crystal	space group	system	method	remark	result	experiment
Ge₂Bi₂Se₅	-	Br_Se defect (next to 3 Bi) in a sheet, 20% Br doping	DFT (PBEsol)	-	calculated largest E_g near the Fermi energy 0.472 eV; calculated electronic gap between occupied and empty levels 0.000 eV	-
In6TeS2Se3	-	Cl substituting for Se (site 1 of 3) in a sheet, 11.1% Cl	BLYP+D3(BJ)	-	calculated largest E_g near the Fermi energy 1.353 eV; calculated electronic gap between occupied and empty levels 0.000 eV	-
TaGaBaO₅	C2/c, monoclinic	Cd_Ga defect, 1 in every 4 substituted	HSE06 hybrid DFT	-	calculated largest E_g near the Fermi energy 2.785 eV; calculated electronic gap between occupied and empty levels 2.110 eV; M_tot per cell 1 Bohr magnetons; maximum spin magnetic moment on a single atom 0.633 Bohr magnetons	-
VOF₂	P1, triclinic	-	HISS	-	calculated largest E_g near the Fermi energy 2.373 eV; calculated electronic gap between occupied and empty levels 2.373 eV; maximum spin magnetic moment on a single atom 1.562 Bohr magnetons	-
Mg₂SiO₄	P3̄m1, trigonal	Nb_Si defect, 1 in every 6 substituted	HSE06 hybrid DFT	-	calculated largest E_g near the Fermi energy 4.134 eV; calculated electronic gap between occupied and empty levels 1.795 eV; M_tot per cell 1 Bohr magnetons; maximum spin magnetic moment on a single atom 0.762 Bohr magnetons	undoped Mg2SiO4 (forsterite, Pnma): band gap = 8.7 eV (300 K, normal-incidence specular reflectance)
ordered MoS₁.₅Se₀.₅	P6̄m2, hexagonal	Br_S defect (site 3 of 3), 1 in every 18 substituted	HSE06+D3(BJ)	-	calculated largest E_g near the Fermi energy 0.445 eV; calculated electronic gap between occupied and empty levels 0.000 eV; M_tot per cell 1 Bohr magnetons; maximum spin magnetic moment on a single atom 0.251 Bohr magnetons	MoS1.5Se0.5 (alloy, P63/mmc): optical gap = 1.79 eV (1 layer, photoluminescence)
ordered SnS₀.₅Se₁.₅	P3m1, trigonal	Vac_S× defect (site 1 of 2), 36-atom host supercell	RS-DDH	-	calculated largest E_g near the Fermi energy 1.286 eV; calculated electronic gap between occupied and empty levels 1.286 eV	-
SnHf₃Se₈	P2/m, monoclinic	Oᵢ× defect, 24-atom host supercell	N12	-	calculated largest E_g near the Fermi energy 0.270 eV; calculated electronic gap between occupied and empty levels 0.270 eV	-
M'-YTaO4	P2/c	Ca substituting for Ta, 1 in 4	HSE06 hybrid DFT	-	calculated largest E_g near the Fermi energy 3.183 eV; calculated electronic gap between occupied and empty levels 0.000 eV; M_tot per cell 3 Bohr magnetons; maximum spin magnetic moment on a single atom 0.687 Bohr magnetons	undoped YTaO4 (P2/c): band gap = 5.1 eV (powder, absorption edge and luminescence excitation)
CaIrO3-type MgSiO₃	-	Bi_Si defect, 25% Bi doping	GW (G₀W₀@r2SCAN)	-	calculated largest E_g near the Fermi energy 2.847 eV; calculated electronic gap between occupied and empty levels 2.583 eV	undoped MgSiO3 (enstatite, Pbca): band gap = 8.8 eV (300 K, normal-incidence specular reflectance)
Zn₂HgCdTe₄	P4̄m2, tetragonal	Se_Te defect (next to 2 Hg and 2 Zn), 12.5% Se doping	RS-DDH	-	calculated largest E_g near the Fermi energy 1.102 eV; calculated electronic gap between occupied and empty levels 1.102 eV	-
kesterite Cu2ZnSnSe4	I-4	Ir substituting for Sn, 1 in 4	AK13	-	calculated largest E_g near the Fermi energy 0.304 eV; calculated electronic gap between occupied and empty levels 0.000 eV	undoped Cu2ZnSnSe4 (tetragonal (kesterite or stannite), I-4): band gap = 0.93 eV (300 K, spectroscopic ellipsometry)
lithium niobite (NbLiO₂)	-	vanadium substitutional on Nb, 1 in every 8 substituted	HSE06 hybrid DFT	-	calculated largest E_g near the Fermi energy 1.961 eV; calculated electronic gap between occupied and empty levels 1.961 eV	-
Ba₂GeAs₂	P2₁/c, monoclinic	Se_As defect (site 2 of 2), 1 in every 16 substituted	HSE06 hybrid DFT	-	calculated largest E_g near the Fermi energy 0.484 eV; calculated electronic gap between occupied and empty levels 0.329 eV; M_tot per cell 1 Bohr magnetons; maximum spin magnetic moment on a single atom 0.123 Bohr magnetons	-
Rb₂TeBr₄I₂	I4/m, tetragonal	Cl_Br defect, 1 in every 20 substituted	HSE06 hybrid DFT	-	calculated largest E_g near the Fermi energy 2.471 eV; calculated electronic gap between occupied and empty levels 2.471 eV	-
CaPb3Zr4O12	P1	neutral Zr vacancy (site 3 of 4), 40-atom cell	HSE06 hybrid DFT	-	calculated largest E_g near the Fermi energy 2.590 eV; calculated electronic gap between occupied and empty levels 2.590 eV	-
InS	Pnnm, orthorhombic	-	HSE06 hybrid DFT	-	calculated largest E_g near the Fermi energy 2.532 eV; calculated electronic gap between occupied and empty levels 2.532 eV	band gap = 2.07 eV (orthorhombic, 4.2 K)
TaCsP₂O₈	C2/m, monoclinic	Cl_O defect (site 2 of 3), 1 in every 24 substituted	HISS	-	calculated largest E_g near the Fermi energy 5.082 eV; calculated electronic gap between occupied and empty levels 0.231 eV; M_tot per cell 1 Bohr magnetons; maximum spin magnetic moment on a single atom 0.241 Bohr magnetons	-
YAgSnTe3	P21/m	neutral Te vacancy (next to 2 Sn and 3 Y), 24-atom cell	BLYP	-	calculated largest E_g near the Fermi energy 0.424 eV; calculated electronic gap between occupied and empty levels 0.424 eV	-
ordered Mg₀.₂₅Cd₀.₇₅Te	I4̄2m, tetragonal	Zn_Cd defect (site 1 of 2), 1 in every 12 substituted	r2SCAN+rVV10	-	calculated largest E_g near the Fermi energy 1.658 eV; calculated electronic gap between occupied and empty levels 1.658 eV	-
ordered WS₀.₂₅Te₁.₇₅	Cm, monoclinic	Sb_Te defect (site 2 of 7), 1 in every 14 substituted	r2SCAN+rVV10	-	calculated largest E_g near the Fermi energy 0.640 eV; calculated electronic gap between occupied and empty levels 0.000 eV	-
GaLiK₂F₆	Fm3̄m, cubic	Tl_K defect, 1 in every 6 substituted	HSE06 hybrid DFT	-	calculated largest E_g near the Fermi energy 6.372 eV; calculated electronic gap between occupied and empty levels 6.372 eV	-
monoclinic BaThP₂O₈	C2/c	neutral Th-on-Ba antisite, supercell size: 48 atoms	r2SCAN+D3(BJ)-ATM	-	calculated largest E_g near the Fermi energy 4.898 eV; calculated electronic gap between occupied and empty levels 0.367 eV	-
RbICl₆	C2/m, monoclinic	Br_Cl defect (site 1 of 2), 1 in every 24 substituted	SCAN+rVV10	doubtful: the cells may differ in a second way, such as a distortion that only some of them made, so their differences needn't come from the stated change	calculated largest E_g near the Fermi energy 2.150 eV; calculated electronic gap between occupied and empty levels 2.150 eV	-